Formula	Space group	System	Method	Remark	Result	experimental value
K2Ag2SeTe	P4mm	ε_[001] = +1.6%, uniaxial	PBE	-	strain-induced change in total energy 0.601 meV/atom; uniaxial stress σ (positive in tension) 0.386 GPa	-
SnScSbTe4	-	2D slab	PW91	doubtful: it includes the strain energy of another functional's geometry	formation energy -0.54 eV atom⁻¹	-
AlB3N4	Pmm2	-	GFN1-xTB (tight binding)	doubtful: it relaxed to a cell whose proportions differ from the given one's by over 8%	cell volume per atom 11.5 A^3/atom	-
Ca2MoWO8	I-4	-	PET-MAD-S 1.6 (machine-learned potential)	-	elastic stiffness coefficient c44 35.02 GPa	-
WO3	Pm-3m	+1% biaxial strain in the (001) plane	PBE	doubtful	hole effective mass mh* harmonically averaged over directions 1.786 m0	-
In4SbBi3	Amm2	ε_[010] = +1.6%, uniaxial	PBEsol	-	density of states within about 0.2 eV of the Fermi energy 0.309 states/eV per atom; strain-induced change in total energy 0.857 meV/atom; uniaxial stress σ (positive in tension) 0.511 GPa	-
hexagonal WSi2	P6222	(0001)-plane biaxial strain: -1.5%	HSE06	-	calculated direct band gap 1.144 eV	-
In3P2As	P3m1	-	PBE	without LO-TO splitting	highest phonon wavenumber at q = 0 (without LO–TO splitting) 310 1/cm	-
Pd2RuPtSi8	Pmm2	fixed Co2RuPtSi8 cell	revPBE	-	density of states within about 0.4 eV of the Fermi energy 0.185 states/eV per atom	-
CdHgZnTe3	Cc	-	PBE	doubtful: the gap is so narrow that the bands may be inverted	hole effective mass mh* harmonically averaged over directions 0.067 m0	-
Cd5Pb3Te8	Cm	fixed Cd5Hg3Te8 cell	PBE+D3	-	electron effective mass 0.30 m0	-
fluorite-type LuH2	-	-	PET-OMat-S (machine-learned potential)	without LO-TO splitting	highest phonon wavenumber at q = 0 (without LO–TO splitting) 1185 1/cm	highest zone-centre phonon 1200 cm⁻¹ (powder, Raman spectroscopy)
delafossite CuInO2	R-3m	+1% biaxial strain in the (10-10) plane, other dimensions held	PBEsol	without LO-TO splitting	highest phonon wavenumber at q = 0 (without LO–TO splitting) 631 1/cm	unstrained CuInO2 (3-layer polytype, R-3m): highest zone-centre phonon 678 cm⁻¹ (powder, Raman)
ScInAl2N4	P4/mmm	-	r2SCAN	-	arithmetic mean of the Voigt and Reuss shear moduli 159.3 GPa; E_Hill 387.2 GPa; elastic stiffness coefficient c11 468.9 GPa; elastic stiffness coefficient c12 54.02 GPa; elastic stiffness coefficient c13 156.2 GPa	-
Hf4S5Te3	Cm	-	PBE+SOC	doubtful: it includes the strain energy of another functional's geometry	formation energy -1.27 eV atom⁻¹	-
Ti12Cd2TlSn	P-6m2	fixed Ti12In2TlSn cell	PBE	-	density of states within about 0.4 eV of the Fermi energy 1.246 states/eV per atom	-
IrH3	R-3c	-	SevenNet-l3i5 (machine-learned potential)	-	cell volume per atom 7.9 A^3/atom	-
GeSi4C4Sn	P3m1	(11-20)-plane biaxial strain: -0.8%	LDA	-	density of states within about 0.2 eV of the Fermi energy 0.137 states/eV per atom	-
Ga2PAs	Cm	-	HSE06@PBE	-	calculated direct band gap 1.709 eV	GaP0.5As0.5 (alloy, F-43m): smallest direct gap 2.04 eV (polycrystal, 1e+17 carriers per cm³, 300 K, electroreflectance)
Ca2FeVO6	P4/mmm	-	PBEsol	-	cell volume per atom 10.4 A^3/atom	-
HfTiSn3S5Se5	P3m1	-2.25% equibiaxial strain in (0001), other strain components zero	PBE+D3(BJ)	-	strain-induced change in total energy 11.74 meV/atom; average in-plane stress (tensile positive) -3.676 GPa	-
WZ InP	-	-	HSE06@PBE	-	calculated direct band gap 1.159 eV	InP (P63mc): band gap 1.42 eV (nanostructure, 300 K, photoluminescence)
ZnSiN2	P-6m2	-	HSE06	-	calculated band gap 0.00 eV	-
Sr2TiSnO6	I4/m	-	PBEsol	-	electron effective mass 0.60 m0	-